Computed values

BaThP2 (R-3m) / HSE06 / E_form -1.5 eV per atom
KGdSiO4 (Pnma) / r²SCAN (remark: the magnetic order is undecided) / largest atomic magnetic moment 6.85 Bohr magnetons / spontaneous magnetization 0.78 T / ferromagnetic stabilization energy relative to the lowest competing magnetic order 0.0 meV per magnetic atom
K2AgBi (Cmcm), (100)-oriented surface / r²SCAN+rVV10 / IP 2.2 eV
Ni9Al6Si10 (Imm2), anion: Si / r²SCAN / reaction energy for hydrolysis to SiH4 -2.14 eV per H₂O
Ni3Ga2Ge (P6/mmm), (0001) surface, another cut, no spin / r²SCAN / γ_surf 1.4 J/m2
Ba3Si4C6 (P6/mmm), O in dilute solid solution / r²SCAN / enthalpy of solution of O substituting for C 2.42 eV / enthalpy of solution of O substituting for C at the solubility limit 7.73 eV / relaxation volume of O on the C site 0.9 Å3
InGaS3 (R3m) / HSE06 / calculated E_g 2.0 eV [observed: InGaS3 (P61): band gap = 2.73 eV (imaging spectroscopic ellipsometry)]
Rb2HfO2(O2) (C2/c), NSP calculation / r²SCAN / calculated smallest direct band-gap energy E_g,dir 4.09 eV